Simulation summary

We ran DFT (r2SCAN) on orthorhombic SrCaAsCl in Pmmm and found that its formation energy per atom is -1.86 eV per atom. We ran DFT (LDA) on hexagonal ordered W0.5Mo0.5Se2 in P-6m2 (remark: doubtful: it includes the strain energy of another functional's geometry) and found that its formation energy per atom is -0.67 eV per atom. We ran GW (G0W0@PBE) on tetragonal ordered Mg0.5Zn0.5O in P-4m2 (-1.5% biaxial strain in the (001) plane) and found that its calculated lowest direct bandgap is 3.603 eV. In experiments on Mg0.5Zn0.5O (alloy, P63mc), the band gap is 4.5 eV (film). We ran PET-OMat-S (machine-learned potential) on rhombohedral ordered Ga0.8In0.2N in R-3m and found that its C44 is 106.0 GPa, its Voigt-Reuss-Hill Poisson ratio ν_VRH is 0.242, its polycrystalline longitudinal elastic wave velocity vl is 6.842 km s⁻¹, its aggregate shear-wave velocity VS is 3.993 km s⁻¹ and its ΘD (elastic) is 603.5 K.